r2SCAN+rVV10 gives LiSbO2 (P4mm, no. 99) a computed band gap of 1.56 eV. DFT-PBE gives TiSi (Cmmm, no. 65) a density of states within about 0.4 eV of the Fermi level of 0.623 states/eV per atom. SevenNet-0 (machine-learned potential) predicts that a (11-20)-oriented surface of BePdF6 (R-3, no. 148) (d_slab = 4.8 Å) has a surface energy of 0.14 J/m2. PET-OMAD-S (machine-learned potential) gives TiPtSi2 (P21/m, no. 11) (remark: without LO-TO splitting) a top optical phonon of 385 cm-1. WC predicts that a neutral Ge vacancy (site 4 of 7) in Ge7Si5 (P3m1, no. 156) (48-atom simulation cell, Ge-rich chemical potentials) (remark: doubtful: it includes the strain energy of another functional's geometry) has a defect formation energy of 2.18 eV. WC predicts that a neutral Cd vacancy (site 1 of 5) in Cd5S3Se2 (Cm, no. 8) (30-atom host supercell, chemical potentials taken from the elemental phases) (remark: doubtful: it includes the strain energy of another functional's geometry) has a defect formation energy of 3.89 eV. DFT-PBE gives a (010)-oriented surface of PdNiGe2 (P21/m, no. 11) (d_slab = 5.2 Å) (remark: doubtful: it includes the strain energy of another functional's geometry) a surface energy of 1.29 J/m2. DFT-PBE gives PbSbO2Br (I4mm, no. 107) a computed band gap of 1.46 eV. In the lab, PbSbO2Br (alloy, I4/mmm) shows a band gap of 2.67 eV (UV/Vis diffuse reflectance). DFT-PBEsol gives a nanosheet of In3GaS4 a mean distance to the nearest neighbour of 2.442 Å, a height between the outermost atoms of 5.146 Å, a lattice constant a of 3.766 Å, a lattice constant b of 6.543 Å, a mean distance from Ga to its 4 nearest neighbours of 2.427 Å and a mean distance from In to its 4 nearest neighbours of 2.562 Å. DFT-PBE predicts that a (0001)-oriented surface of 4H-Ag (d_slab = 11.7 Å) has a work function of 4.43 eV. As measured, Ag (Fm-3m) has a work function of 4.26 eV (pure bulk). DFT-PBE predicts that orthorhombic NiGe (Pnma) has a volume of 13.7 Å³/atom. When it is measured, the volume is 13.40 Å³/atom (diffraction). PBE+D3(BJ) gives a neutral Al interstitial in purple plague (AuAl2) (Fm-3m) (24-atom cell) a density of states within about 0.4 eV of the Fermi level of 0.243 states/eV per atom. HSE06@PBE gives Mg2H2O3 (P-3m1, no. 164) a computed widest gap near the Fermi level of 6.012 eV and a computed gap between filled and empty levels of 6.012 eV. WC gives a sheet of Sc3SbAs2Se3Te6 an energy of formation of -0.71 eV/atom. DFT-r2SCAN predicts that a Cd-for-Au substitution in YAuSn (P63mc, no. 186) (x_Cd = 16.7%) has a lattice constant a of 4.712 Å, a lattice constant c of 7.426 Å, a mean distance from the doped site to its 7 nearest neighbours of 3.000 Å and a change in volume per atom of 1.038 %. DFT-PBE predicts that Nb at a substitutional site in fcc Co (1 out of 27) (remark: doubtful) has a net spin moment of the cell of 41.72 μB.